First-principles data

In the lab, unstrained MgCl2 (R-3m) shows a band gap of 9.2 eV. Calculations on tetragonal MgCl2 (magnesium dichloride) in No. 136 (under biaxial strain of -1% in the (001) plane) with HSE06@PBE yield a theoretical direct gap Eg,dir of 5.987 eV.
Calculations on HfSnS4 in Imma with PBE0@PBE yield a theoretical direct gap Eg,dir of 1.694 eV.
With DFT-LDA, we obtain for BaCa2Ti3O9 in Cmmm (at 1.5 GPa) a theoretical direct gap Eg,dir of 2.030 eV.
With HSE, we obtain for HfSnCl8 in P2 a theoretical direct gap Eg,dir of 3.740 eV.
With HSE06@PBE, we obtain for rhombohedral Cs6I4O in No. 167 a theoretical direct gap Eg,dir of 3.229 eV.
Experimentally, unstrained Na2MoO4 (Fd-3m) has an optical gap of 4.57 eV (absorption edge from [F(R)hv]^2 plot, UV-Vis diffuse reflectance). With HSE06@PBE, we obtain for cubic Na2MoO4 (sodium molybdate) in No. 227 (+0.5% uniaxial deformation along [001]) a theoretical direct gap Eg,dir of 6.354 eV.
Calculations on W4S3Se5 in Cm with PBE+D3(BJ) yield a theoretical direct gap Eg,dir of 1.254 eV.
Calculations on tetragonal AsKNa2O4 in No. 121 with HSE yield a theoretical direct gap Eg,dir of 5.726 eV.
Calculations on Ga3AlP3As in Cm (-1.5% biaxial strain in the (001) plane) with HSE06@PBE yield a theoretical direct gap Eg,dir of 2.080 eV.
With DFT-LDA, we obtain for ZnGaAlO4 in R3m (+3.38% shear strain between [11-20] and [1-100]) a theoretical direct gap Eg,dir of 1.911 eV.
With GGA-PBE, we obtain for trigonal Cd2Mg3O8Zn3 in No. 156 (-1.5% uniaxial deformation along [1-100]) a theoretical direct gap Eg,dir of 0.646 eV.
Experimentally, CsCdCl3 (P63/mmc) has an optical gap of 4.75 eV (optical absorption). With MS2, we obtain for cubic caesium cadmium chloride in No. 221 a theoretical direct gap Eg,dir of 2.806 eV.
Calculations on Sc2GaAlO6 in Cm (on the lattice of In2GaAlO6) with GGA-PBE yield a theoretical direct gap Eg,dir of 3.120 eV.
Calculations on orthorhombic Be3HgS2Se2 in No. 25 ((010) biaxial strain, ε∥ = +2%, ε⊥ = 0) with HSE06@PBE yield a theoretical direct gap Eg,dir of 2.343 eV.
In the lab, MgO2Zn (alloy, P63mc) shows a band gap of 4.5 eV (film). Calculations on trigonal MgO2Zn in No. 156 (under biaxial strain of +3.6% in the (0001) plane) with HSE06@PBE yield a theoretical direct gap Eg,dir of 3.338 eV.
With PBE0@PBE, we obtain for cubic HgMoO6Sr2 in No. 225 (under 7.5 GPa) a theoretical direct gap Eg,dir of 4.151 eV.